Simulation summary

Crystal & Space group & System & Functional & Remark & Result & measured \\
\hline
Sc$_6$ZnSb$_2$ & No. 189 & - & DFT (PBEsol) & - & density of states within about 0.4 eV of the Fermi level 1.309 states/eV per atom; shear modulus (Hill average) 47.92 GPa; Young's modulus (Hill average) 119.3 GPa; elastic constant C11 147.0 GPa; elastic constant C12 55.68 GPa; elastic constant C13 48.70 GPa & - \\
Ca$_3$PClI$_2$ & No. 123 & - & HSE06 hybrid DFT & - & computed band gap 2.20 eV & - \\
Ti$_4$Fe$_5$Al & No. 123 & - & EAM (force field) & - & elastic constant C44 80.22 GPa; Poisson's ratio (Hill average) 0.324; longitudinal speed of sound in a polycrystal 5.577 km/s; transverse speed of sound in a polycrystal 2.846 km/s; elastic Debye temperature 393.9 K & - \\
La$_6$AlSb$_2$ & - & (10-10)-oriented film, ca. 7 Å thick, in the ordered crystal's own setting, outermost La sites occupied by Lu & EV93 & - & work function 2.81 eV & - \\
HfTi2N2 & Immm & (010) surface, 8.2 Å film & r2SCAN+SOC & doubtful: it includes the strain energy of another functional's geometry & surface energy 1.94 J/m² & - \\
YRu$_2$CP & No. 15 & Y-site La (La$_{Y}$), 1 in every 6 substituted & DFT (PBEsol) & - & substitution energy 0.43 eV & - \\
GeO2 & - & (001) film, about 10 Å thick, with Te for the outermost O & HSEsol & - & computed band gap 2.37 eV & - \\
TiGeO$_4$ & No. 12 & (100) slab, thickness t = 4.7 Å & r2SCAN meta-GGA & - & electron affinity 4.09 eV & - \\
Co$_3$Cu$_4$ & No. 160 & (11-20) slab, thickness t = 3.7 Å & r2SCAN+rVV10 & - & work function 4.47 eV & - \\
AgAl$_2$Te$_4$ & No. 111 & neutral N in an interstitial position (N$_{i}$), periodic cell with 28 atoms & optB88-vdW & - & density of states within about 0.4 eV of the Fermi level 0.376 states/eV per atom & - \\
Co$_3$CuAl$_4$ & No. 10 & Cu-site Pt (Pt$_{Cu}$), 1 in every 4 substituted & r2SCAN+rVV10 & - & density of states within about 0.4 eV of the Fermi level 0.476 states/eV per atom & - \\
La$_6$Ag$_2$Zn & No. 164 & - & DFT (PBEsol) & - & computed band gap 0.00 eV & - \\
Ca2GeS4 & Fddd & (001) surface, 11.3 Å film & rMS-RPBEl & - & electron affinity 3.50 eV & - \\
zinc silicon nitride (ZnSiN$_2$) & No. 160 & neutral Si antisite on the Zn site (Si$_{Zn}$), 28-atom cell, μ$_i$ = μ$_i$(pure element) & rVV10 & - & defect formation energy -0.55 eV & - \\
VS$_2$N$_3$Cl$_2$ & No. 2 & neutral N-site vacancy (v$_{N}$) (next to 1 S and 1 V), 32-atom cell, μ$_i$ = μ$_i$(pure element) & r2SCAN+D3(BJ) & - & defect formation energy -0.25 eV & - \\
In$_4$P$_3$As & No. 24 & - & r2SCAN meta-GGA & - & energy of formation -0.38 eV per atom & - \\
ZrNbTiGe$_2$ & No. 65 & - & SevenNet-0 (machine-learned potential) & - & shear modulus (Hill average) 41.25 GPa; Young's modulus (Hill average) 113.0 GPa; highest zone-centre vibration of the computed cell 251.2 cm⁻¹; energy of mixing from Zr2TiGe2 and Nb2TiGe2 in the P4/mbm structure -0.845 meV/atom; Poisson's ratio (Hill average) 0.369; longitudinal speed of sound in a polycrystal 5.332 km/s & - \\
ScPd$_4$As$_2$ & No. 136 & - & DFT (PBEsol) & - & volume 16.3 Å³ per atom & - \\
TiNi$_2$Cu & No. 59 & - & PET-OMat-S (machine-learned potential) & - & volume 12.1 Å³ per atom & - \\
MnNi6Ga & P4/mmm & Fe substituting for Ni (next to 4 Mn and 8 Ni), 1 in 24 & PET-OMat-S (machine-learned potential) & - & substitution energy 0.30 eV & - \\
cubic BaZrO3 & Pm-3m & Na substituting for Ba, 1 in 8 & r2SCAN meta-GGA & - & lattice constant a 4.199 Å; mean distance from the doped site to its 12 nearest neighbours 3.012 Å; change in volume per atom -0.435 % & - \\
Sr$_6$Se$_2$TeS$_3$ & No. 8 & - & DFT-LDA & doubtful: it includes the strain energy of another functional's geometry & energy of formation -2.26 eV per atom & - \\
Y5InAl2 & Fmmm & neutral Y-on-In antisite, 32-atom cell & OFR2 & - & density of states within about 0.4 eV of the Fermi level 1.194 states/eV per atom & - \\
CaS2O6 & - & Sc substituting for Ca in a sheet, 1 in 4 & r2SCAN+D3(BJ) & - & substitution energy 2.24 eV & - \\
SrS2 & C2/c & Cl substituting for S, 1 in 16 & optPBE-vdW & doubtful & computed widest gap near the Fermi level 0.555 eV & SrS2 (C2/c): band gap = 2.47 eV (nanostructure, diffuse reflectance) \\
Be$_3$HgTe$_3$S & No. 160 & - & DFT (PBEsol) & - & bulk modulus 60 GPa & - \\
Cs$_2$NaFeH$_6$ & No. 164 & - & r2SCAN meta-GGA & - & net moment 0.10 μB per atom & - \\
scandium orthoaluminate perovskite & No. 62 & Sc-site Lu (Lu$_{Sc}$), 12.5% Lu doping & HSE06 hybrid DFT & - & computed widest gap near the Fermi level 6.567 eV; computed gap between filled and empty levels 6.567 eV & - \\
Nb$_2$Pd$_9$Sb & No. 123 & neutral Nb-site vacancy (V$_{Nb}$), periodic cell with 24 atoms & DFT (PBEsol) & - & density of states within about 0.4 eV of the Fermi level 0.475 states/eV per atom & - \\
Chevrel-phase Mo$_6$BiSe$_8$ & - & - & GFN1-xTB (tight binding) & - & density of states within about 0.4 eV of the Fermi level 0.905 states/eV per atom & - \\
In2AlBSb4 & Pmm2 & Be substituting for B, 1 in 4 & mBEEF & doubtful: it includes the strain energy of another functional's geometry & substitution energy -1.55 eV & - \\
Pd$_8$AuSn$_2$ & No. 12 & (110) slab, thickness t = 7.8 Å & HSE06 hybrid DFT & - & density of states within about 0.2 eV of the Fermi level 0.314 states/eV per atom & - \\